Computed values

[DFT-r2SCAN] Zr5ZnSn3 [P6_3/mcm]: net magnetization = 0.00 μ_B/atom
[r²SCANh] alpha-SrTa2O6: computed Eg = 4.68 eV; vs measured: band gap 4.4 eV (powder, diffuse-reflection absorption spectroscopy)
[a photodiode's simulation (drift-diffusion, with HSE06's gap and carriers and r²SCAN+rVV10's spectrum)] Zn2Si2AsP3 [C2] (remark: for evenly absorbed light, since the calculation absorbs none): photodiode cut-off frequency = 78.03 GHz, saturation photocurrent per unit area = 38035.3 A/cm²
[DFT-r2SCAN] FeCo4Ga [P3m1]: photon-energy span of the hyperbolic band = 0.00 eV, chroma C* = 8, CIELAB lightness = 80.4, red–green coordinate a* = -6, b* (yellowness/blueness) = 5, smallest eigenvalue of the plasma frequency tensor = 5.77 eV
[r²SCAN+rVV10] Cd2ZnSe3 [Imm2]: volume = 26.3 A^3/atom
[DFT-r2SCAN] LaSnSbO6 [P312]: highest principal lattice thermal conductivity (LTC) at 300 K from an r2SCAN phonon BTE calculation = 9.41 W/(m·K)
[r²SCAN+rVV10] ZrS3 [P21/m], (001) surface: surface energy σ = 0.17 J m-2
[DFT-r2SCAN] OsAl3 [P6_3/mmc]: current spin polarization P (majority minus minority) = 0.00 %, smallest principal value of the plasma frequency tensor = 2.60 eV, largest plasma energy ħω_p along any direction = 5.39 eV, bulk resistivity times mean free path, ρ0λ = 16.7 10⁻¹⁶ Ω m², ρ0λ along the optimal transport axis = 12.5 10⁻¹⁶ Ω m², worst-axis ρλ product = 51.2 10⁻¹⁶ Ω m²